Simulation summary

Calculations on an In_Cd center (site 1 of 3) in ordered Cd0.75Zn0.25Te (space group Pm) (1 in 12) with r2SCAN meta-GGA (remark: doubtful: the moment doesn't fit the electron count, so bands are partly filled on this k-mesh) yield a calculated largest energy gap near the Fermi level of 1.018 eV and a calculated E_gap (HOMO-LUMO) of 0.000 eV. Calculations on a P_N center (site 3 of 8) in ordered In0.5Al0.5N (space group Pm) (1 in 16) with HSE06 hybrid DFT yield a calculated largest energy gap near the Fermi level of 2.114 eV and a calculated E_gap (HOMO-LUMO) of 2.114 eV. Experimentally, In0.5Al0.5N (alloy, wurtzite, P63mc) has an optical gap of 2.56 eV (film, sputtered on sapphire, degenerate n-type 10^20-10^21 cm-3, Burstein-Moss shifted). With DD-RSH-CAM, we obtain for a neutral V_In center (site 1 of 4) in ordered In0.5Ga0.375Al0.125P (space group Pm) (32-atom cell) (remark: doubtful: the moment doesn't fit the electron count, so bands are partly filled on this k-mesh) a calculated largest energy gap near the Fermi level of 0.904 eV, a calculated E_gap (HOMO-LUMO) of 0.000 eV, a net spin magnetization integrated over the cell of 1.5 μ_B and a largest atomic spin magnetic moment of 0.473 μ_B. With HSE06 hybrid DFT, we obtain for BeMgSi2P4 (space group I-4) a calculated largest energy gap near the Fermi level of 2.007 eV and a calculated E_gap (HOMO-LUMO) of 2.007 eV. With TM, we obtain for a neutral P_As center (site 4 of 4) in Ga6InP3As4 (space group P1) (28-atom cell) a calculated largest energy gap near the Fermi level of 0.990 eV and a calculated E_gap (HOMO-LUMO) of 0.990 eV. With HSE06 hybrid DFT, we obtain for a Rh_Nb center in scheelite lanthanum orthoniobate (1 in 8) (remark: doubtful) a calculated largest energy gap near the Fermi level of 2.735 eV. In the lab, undoped LaNbO4 (monoclinic fergusonite, C2/c) shows a band gap of 4.35 eV (powder, UV-vis diffuse reflectance). With r²SCAN+D3(BJ), we obtain for a neutral La_Hf center in Hf2LaNaO6 (space group Imm2) (30-atom cell) a calculated largest energy gap near the Fermi level of 3.571 eV and a calculated E_gap (HOMO-LUMO) of 0.767 eV. With HSE06@PBE, we obtain for a neutral Xe interstitial in Cd2Zn2S3Se (space group P3m1) (32-atom cell) a calculated largest energy gap near the Fermi level of 0.986 eV and a calculated E_gap (HOMO-LUMO) of 0.986 eV. With DFT-LDA, we obtain for an In_Cd center in ordered Mg0.5Cd0.5Se (space group Pmc21) (1 in 8) a calculated largest energy gap near the Fermi level of 1.143 eV and a calculated E_gap (HOMO-LUMO) of 0.000 eV. With HSE06 hybrid DFT, we obtain for AlGa6As4Sb3 (space group P1) a calculated largest energy gap near the Fermi level of 1.002 eV and a calculated E_gap (HOMO-LUMO) of 1.002 eV. With sX-LDA, we obtain for wurtzite GaN (space group P63mc) a calculated largest energy gap near the Fermi level of 2.863 eV and a calculated E_gap (HOMO-LUMO) of 2.863 eV. Experimentally, it has a band gap of 3.4 eV (bulk). With HSE06 hybrid DFT, we obtain for a neutral Sc vacancy in ScSbO4 (space group I41md) (24-atom cell) (remark: doubtful) a calculated largest energy gap near the Fermi level of 1.303 eV. Calculations on a Ge_In center in ordered Sc0.6In0.2Ga0.2N (space group Imm2) (1 in 5) with r2SCAN meta-GGA yield a calculated largest energy gap near the Fermi level of 1.375 eV and a calculated E_gap (HOMO-LUMO) of 0.000 eV. Calculations on a Sb_Te center in AcCsTe2 (space group R-3m) (7.14% Sb) with HSE06 hybrid DFT (remark: doubtful: the cells may be in different spin or electronic states, so their differences needn't come from the stated change) yield a calculated largest energy gap near the Fermi level of 1.236 eV and a calculated E_gap (HOMO-LUMO) of 0.770 eV. Calculations on a neutral Te-on-S antisite (site 2 of 2) in Zn4S3Te (space group Amm2) (32-atom cell) with HSE06 hybrid DFT yield a calculated largest energy gap near the Fermi level of 1.801 eV and a calculated E_gap (HOMO-LUMO) of 1.801 eV. Calculations on VNbNa2S4 (space group P-6m2) with r2SCAN meta-GGA (remark: doubtful: a missing or small moment may come from starting with too little spin, or none) yield a calculated largest energy gap near the Fermi level of 0.246 eV and a calculated E_gap (HOMO-LUMO) of 0.246 eV. Calculations on AlIn5P5As (space group Cm) with DFT (PBEsol) yield a calculated largest energy gap near the Fermi level of 0.699 eV and a calculated E_gap (HOMO-LUMO) of 0.699 eV. Calculations on a neutral V_O center (site 4 of 4) in ScYGe2O7 (space group C2) (33-atom cell) with optPBE-vdW yield a calculated largest energy gap near the Fermi level of 3.247 eV and a calculated E_gap (HOMO-LUMO) of 3.247 eV. With HSE06 hybrid DFT, we obtain for HfSeH2 (space group R3m) a calculated largest energy gap near the Fermi level of 1.240 eV and a calculated E_gap (HOMO-LUMO) of 1.240 eV. Calculations on a neutral Li interstitial in SrBi2HfO6 (space group R3) (30-atom cell) with DD-RSH-CAM (remark: doubtful: a hybrid seldom loses a moment, so this one has probably kept a false state from its start) yield a calculated largest energy gap near the Fermi level of 2.355 eV, a calculated E_gap (HOMO-LUMO) of 0.000 eV, a net spin magnetization integrated over the cell of 0.000 μ_B and a largest atomic spin magnetic moment of 0.000 μ_B. Calculations on KPO2H2 (space group C2/c) with DFT (PBEsol) yield a calculated largest energy gap near the Fermi level of 4.943 eV and a calculated E_gap (HOMO-LUMO) of 4.943 eV. Calculations on an In_Ge center in Bi2Ge3O9 (space group P63/m) (1 in 6) with HSE06 hybrid DFT yield a calculated largest energy gap near the Fermi level of 4.188 eV and a calculated E_gap (HOMO-LUMO) of 0.000 eV. With BLYP, we obtain for AgReO4 (silver(I) perrhenate) (space group I41/a) a calculated largest energy gap near the Fermi level of 2.382 eV and a calculated E_gap (HOMO-LUMO) of 2.382 eV. Calculations on α-Ga4GeO8 with HSE06 hybrid DFT yield a calculated largest energy gap near the Fermi level of 4.248 eV and a calculated E_gap (HOMO-LUMO) of 4.248 eV.